Simulation summary

| Formula | Space group | Case | observed | Functional | Remark | Result |
|---|---|---|---|---|---|---|
| cubic antiperovskite Ca3NSb | - | - | - | PET-OMAD-S (machine-learned potential) | - | polycrystalline P-wave velocity 5.858 km s⁻¹; transverse elastic wave velocity in the polycrystal 3.736 km s⁻¹; θ_D^el 435.4 K |
| YGaN2 | #115 | -1% biaxial strain in the (001) plane | - | GW (G0W0 from PBEsol) | - | calculated direct gap E_g,dir 2.672 eV |
| NbRe2 | #164 | - | - | LDA | - | ρ_0λ along c 5.582 10⁻¹⁶ Ω m² |
| TaVGe | #156 | - | - | PBEsol | - | calculated E_g 0.00 eV |
| IrRhAl2 | P3m1 | - | - | LDA | - | V/N 14.1 Å3/atom |
| delafossite CuAlO2 | #166 | - | volume = 10.04 Å³/atom (diffraction) | LDA | - | V/N 9.7 Å3/atom |
| D019 Ti3In | #194 | - | - | LDA (VWN) | - | calculated E_g 0.00 eV |
| Na3Y2LuS6 | #12 | - | - | PBEsol | - | V/N 21.8 Å3/atom |
| GaP | #216 | on the lattice of GaAs | unstrained GaP (zincblende, F-43m): smallest direct gap = 2.78 eV (300 K) | GLLB-SC | - | calculated direct gap E_g,dir 1.761 eV |
| half-Heusler TiPtSn | #216 | - | - | PBEsol | - | ΔE_f -0.86 eV per atom |
| TaV3 | #225 | - | - | PET-OMAD-S (machine-learned potential) | - | ΔE_f 0.04 eV per atom |
| zincblende CdS | #216 | +1.2% biaxial strain in the (001) plane | unstrained CdS (phase not stated): hole mass = 0.8 m_e (weighted average) | GLLB-SC | - | harmonic mean of the directional hole effective masses 0.437 mₑ |
| BeMoO4 | #82 | - | - | PBEsol | doubtful | CBM effective mass 3.96 mₑ |
| ZrNbSi2 | #166 | - | - | PBEsol | - | lowest zone-centre optic mode frequency (negative when imaginary) 167.7 cm^-1; phonon-limited in-plane resistivity ρ_ab at room temperature 45.95 μΩ-cm; e-ph resistivity at room temperature (I ∥ c) 76.35 μΩ-cm; electron-phonon coupling constant λ 0.662; electron MFP at room temperature 3.095 nm |
| wurtzite ZnS | #186 | - | a = 3.81, c = 6.23 Å (wurtzite), density = 4.09 g/cm³ (wurtzite 2H, X-ray density) | PBEsol | - | cell parameter a 3.781 Å; cell parameter along the c axis 6.206 Å; density ρ 4.212 g/cm³; mean nearest-neighbor separation 2.318 Å; minimum distance from Zn to its nearest neighbors 2.318 Å; longest Zn bond length in the first coordination shell 2.322 Å |
| α-GeTe | - | - | a = 4.164, c = 10.69 Å (rhombohedral, 298 K, hexagonal axes), density = 6.2 g/cm³ | PBEsol | - | cell parameter a 4.160 Å; cell parameter along the c axis 10.47 Å; density ρ 6.358 g/cm³; mean nearest-neighbor separation 2.830 Å; minimum distance from Ge to its nearest neighbors 2.830 Å; longest Ge bond length in the first coordination shell 3.121 Å |